First-principles data

We ran PBE on half-Heusler TaRuSb and found that its ν$_{VRH}$ is 0.324, its polycrystalline longitudinal sound velocity is 4.890 km/s, its transverse elastic wave velocity in the polycrystal is 2.494 km/s and its θ$_D$^el is 308.1 K. When NaMnF3 (space group Pm-3m) is calculated with PBE (remark: not the ground state), the ν$_{VRH}$ is 0.348, the polycrystalline longitudinal sound velocity is 5.508 km/s, the transverse elastic wave velocity in the polycrystal is 2.657 km/s and the θ$_D$^el is 362.8 K. We ran PBEsol+D3(BJ) on zinc-blende GaAs (space group F-43m) and found that its ν$_{VRH}$ is 0.245, its empirically estimated Vickers hardness is 6.662 GPa, its polycrystalline longitudinal sound velocity is 4.899 km/s, its transverse elastic wave velocity in the polycrystal is 2.845 km/s and its θ$_D$^el is 335.3 K. In experiments on it, the Poisson's ratio is 0.24, the Vickers hardness is 7.5 GPa (sphalerite, 50 g load), the longitudinal speed of sound is 5.15 km/s (acoustic velocity for backward Brillouin scattering), the transverse speed of sound is 3.35 km/s (single crystal, 300 K, piezoelectrically active shear mode) and the Debye temperature is 344 K (0 K). When bcc Ba is calculated with r2SCAN, the ν$_{VRH}$ is 0.212. Measurements on it find a Poisson's ratio of 0.28 (bcc). We ran rSCAN on half-Heusler TiNiSn (space group F-43m) and found that its ν$_{VRH}$ is 0.265, its polycrystalline longitudinal sound velocity is 5.740 km/s, its transverse elastic wave velocity in the polycrystal is 3.248 km/s and its θ$_D$^el is 417.5 K. Experimentally, it has a Poisson's ratio of 0.271 (half-Heusler, polycrystal, RUS) and a Debye temperature of 417 K (calorimetric, low-temperature specific heat). When AlCNi3 (space group Pm-3m) is calculated with LDA, the ν$_{VRH}$ is 0.340, the polycrystalline longitudinal sound velocity is 7.178 km/s, the transverse elastic wave velocity in the polycrystal is 3.531 km/s and the θ$_D$^el is 546.9 K. We ran r2SCAN+SOC on NaCl-type YBi and found that its ν$_{VRH}$ is 0.246, its polycrystalline longitudinal sound velocity is 3.684 km/s, its transverse elastic wave velocity in the polycrystal is 2.138 km/s and its θ$_D$^el is 223.7 K. We ran PBE on diamond cubic Si (space group Fd-3m) (at 3 GPa) and found that its ν$_{VRH}$ is 0.240, its polycrystalline longitudinal sound velocity is 8.903 km/s, its transverse elastic wave velocity in the polycrystal is 5.205 km/s and its θ$_D$^el is 635.1 K. When Si (Fd-3m) at ambient pressure is measured, the Poisson's ratio is 0.22 (polycrystal, polysilicon), the longitudinal speed of sound is 9.1 km/s and the transverse speed of sound is 5.84 km/s. When Si (diamond, Fd-3m) at ambient pressure is measured, the Debye temperature is 625 K (mean value). We ran PBE on W$_2$CoNi (space group Pmmm) and found that its ν$_{VRH}$ is 0.307, its polycrystalline longitudinal sound velocity is 5.329 km/s, its transverse elastic wave velocity in the polycrystal is 2.814 km/s and its θ$_D$^el is 395.4 K. When Ag is calculated with r2SCAN, the ν$_{VRH}$ is 0.368, the polycrystalline longitudinal sound velocity is 3.749 km/s, the transverse elastic wave velocity in the polycrystal is 1.716 km/s and the θ$_D$^el is 222.6 K. Experiment gives it a Poisson's ratio of 0.37 (fcc, annealed), a longitudinal speed of sound of 3650 m/s (298 K), a transverse speed of sound of 1690 m/s (fcc) and a Debye temperature of 215 K (representative value). We ran PBEsol on B3 AlP and found that its ν$_{VRH}$ is 0.276, its empirically estimated Vickers hardness is 6.909 GPa, its polycrystalline longitudinal sound velocity is 7.932 km/s, its transverse elastic wave velocity in the polycrystal is 4.412 km/s and its θ$_D$^el is 534.7 K. In the lab, it shows a Knoop hardness of 500 kgf/mm² (zincblende) and a Debye temperature of 687 K (300 K). When antifluorite Ca$_2$Si is calculated with r2SCAN, the ν$_{VRH}$ is 0.217, the polycrystalline longitudinal sound velocity is 6.235 km/s, the transverse elastic wave velocity in the polycrystal is 3.749 km/s and the θ$_D$^el is 394.3 K.